Simulation summary

compound & space group & case & method & remark & result & experiment \\
\hline
delta-WN & P-6m2 & (11-20) surface plane, 4.3 Å film & GGA-PBEsol & - & surface energy γ 2.28 J m-2 & - \\
cubic Laves phase TiCo2 & - & Mn substitutional on Ti (Mn_{Ti}), 1 in 8 & GGA-PBEsol & doubtful: the average over energy may be far from the value at the Fermi level itself, and can even change the other way & N(E) within ~0.4 eV of EF 1.385 states/eV per atom & - \\
monoclinic ScTaAlGaSi2 & C2 & - & GGA-PBE & - & N(E) within ~0.4 eV of EF 0.641 states/eV per atom; energy of mixing ΔE_mix (reference states: ScTaGa2Si2 and ScTaAl2Si2, both in space group C2) 2.527 meV per atom & - \\
hexagonal MoP & - & (11-20) surface plane, 4.9 Å film & r2SCAN+SOC & - & computed bandgap 0.00 eV & bulk MoP (P-6m2): band gap = 0 eV (a metal, no gap) \\
trigonal WMo3Se2Te6 & P3m1 & Sb substitutional on Te (Sb_{Te}) (site 4 of 6), 1 in 18 & rev-vdW-DF2 & - & cell length a 3.473 Å; cell length c 27.49 Å; average distance from the dopant site to its 3 nearest neighbors 2.776 Å; lattice volume change on a per-atom basis -0.615 % & - \\
monoclinic MoReS4 & C2/m & sheet, 1 layer & r2SCAN+D3(BJ) & - & ⟨dNN⟩ 2.384 Å; thickness between the outermost atoms 3.233 Å; cell length a 3.140 Å; cell length b 5.542 Å & - \\
orthorhombic Ga3PAs2 & Imm2 & (010) surface plane, 17.8 Å film & r²SCAN & - & E_vac − E_CBM 4.02 eV & - \\
monoclinic SiC & C2/m & - & PET-OMat-S (machine-learned potential) & - & formation enthalpy 0.21 eV per atom & SiC (phase not stated): formation enthalpy = -15 kcal/mol (298 K) \\
orthorhombic Fe3NiB2 & Fmm2 & (110) surface plane, 5.4 Å film & GGA-PBEsol & - & N(E) within ~0.2 eV of EF 0.786 states/eV per atom; electron spin polarization in an energy window around EF -39.68 %; maximum spin magnetic moment on a single atom 2.645 μ_B & - \\
orthorhombic ordered Zr0.5Ti0.5Si & Pmn2_1 & (100) surface plane, 3.7 Å film & GGA-PBEsol & - & surface energy γ 2.14 J m-2 & - \\
monoclinic Cd8S4Se3Te & Pm & - & GGA-PBE & - & formation enthalpy -0.60 eV per atom & - \\
tetragonal ZrGa3 & I4/mmm & (100) surface plane, 5.8 Å film & vdW-DF-cx & - & N(E) within ~0.2 eV of EF 0.649 states/eV per atom & - \\
rhombohedral YAlN2 & R-3m & Hg substitutional on Y (Hg_{Y}), 1 in 7 & GGA-PBEsol & - & net spin magnetisation per cell 0.985 μ_B; maximum spin magnetic moment on a single atom 0.090 μ_B & - \\
orthorhombic CoNiAl2 & Cmcm & (001) surface plane, 6.1 Å film & GGA-PBE & - & vacuum work function 4.80 eV & - \\
Sc2AlN3 & Cmc21 & (100) surface, 10.6 Å film & LDA & - & E_vac − E_CBM 2.09 eV & - \\
zinc-blende BN & - & (110) surface plane, 16.6 Å film & PBE0@PBE & - & computed bandgap 4.70 eV & bulk BN (zincblende, F-43m): band gap = 6.4 eV (300 K) \\
monoclinic Cs2MnTe2 & C2/c & - & r²SCAN & - & computed largest Eg near the Fermi energy 2.566 eV; computed occupied-unoccupied gap 2.566 eV & - \\
orthorhombic AgCuNiSn & Pmn2_1 & (100) surface plane, 6.7 Å film & GGA-PBE & - & vacuum work function 4.58 eV & - \\
InTe & - & I substitutional on Te (I_{Te}) in a sheet, 12.5% I & GGA-PBE & doubtful & vacuum work function 3.93 eV & - \\
monoclinic AlInSc2O6 & Cm & - & MACE-MPA-0 (machine-learned potential) & - & formation enthalpy -2.95 eV per atom & - \\
cubic MgTe & Fm-3m & (001) surface plane, 9.0 Å film & HSEsol & - & computed bandgap 1.14 eV & bulk MgTe (phase not stated): band gap = 3.49 eV \\
ScAgGe & - & (10-10) film, about 8 Å thick (on the ordered crystal's own axes), with Zn for the outermost Ag & LDA & - & vacuum work function 4.21 eV & - \\
NbSiC2 & P63mc & P substituting for C (next to 3 Nb and 1 Si), 1 in 16 & GGA-PBE & - & N(E) within ~0.4 eV of EF 0.394 states/eV per atom & - \\
orthorhombic IrCo2 & Immm & (100) surface plane, 3.9 Å film & PW91 & doubtful & N(E) within ~0.2 eV of EF 2.426 states/eV per atom & - \\
WMoSe4 & C2/m & sheet, 2 layers & PBE+D3(BJ) & - & cleavage energy 0.59 J m-2 & - \\
Ni2AlSb & Pmm2 & (110) surface, 9.6 Å film & GGA-PBE & - & vacuum work function 4.42 eV & - \\
rock-salt LaTe & Fm-3m & Y substituting for La, 1 in 16 & GGA-PBE & - & substitutional energy 0.61 eV & - \\
cubic Mn3Co & Pm-3m & - & GGA-PBEsol & doubtful & density 9.126 g/cm^3; ⟨dNN⟩ 2.433 Å; cell length a 3.440 Å; average distance from Mn to its 12 nearest neighbors 2.433 Å; average distance from Co to its 12 nearest neighbors 2.433 Å & - \\
trigonal Sn3S2Se4 & P3m1 & Hf substitutional on Sn (Hf_{Sn}) (site 3 of 3), 1 in 12 & PBE+D3(BJ) & - & cell length a 3.770 Å; cell length c 17.97 Å; average distance from the dopant site to its 6 nearest neighbors 2.684 Å; lattice volume change on a per-atom basis -0.337 % & - \\
alpha-PtO2 & P-3m1 & sheet, 4 layers & r2SCAN+D3(BJ) & - & me* 0.91 m₀ & - \\
ZnO & P42/mnm & (100) surface, 11.1 Å film & LDA & - & surface energy γ 0.83 J m-2 & - \\
orthorhombic MgSiN2 & - & Ga substitutional on Si (Ga_{Si}), 1 in 8 & GGA-PBEsol & doubtful: the moment doesn't fit the electron count, so bands are partly filled on this k-mesh & net spin magnetisation per cell 0.841 μ_B; maximum spin magnetic moment on a single atom 0.092 μ_B & - \\